Formula, Space group, lab value, Method, Volume per atom [Å3/atom]
TaGe2, P4/nmm, TaGe2 (P6222): volume 15.79 Å³/atom (diffraction), PBEsol, 16.7